Within LDA, Co2Mo (#227) (under uniaxial strain of +1.5% in the [001] direction, other dimensions fixed) is found to have a net moment of 0.00 μB/atom.
Ni3CaCs4F12 (#166) was studied in r²SCAN, where its net moment equals 0.30 μB/atom.
Within PBE, CuIr3Ni2 (P3m1) is found to have a net moment of 0.26 μB/atom.
VKSb4 (#62) was studied in PBE, where its net moment equals 0.00 μB/atom.
Within PBEsol, CoFe3Li4O8 (#166) (remark: doubtful) is found to have a net moment of 0.86 μB/atom.
Mn3MgGe2O8 (#12) was studied in r²SCAN, where its net moment equals 0.00 μB/atom.
MoCsF3 (#221) was studied in r²SCAN, where its net moment equals 0.80 μB/atom.
Experiment gives Cr2ZnSe4 (Fd-3m) a saturation moment per atom of 0.82 μB (spinel, in a saturating field, 5 K, magnetometry). Cr2ZnSe4 (#227) was studied in PBEsol, where its net moment equals 0.86 μB/atom.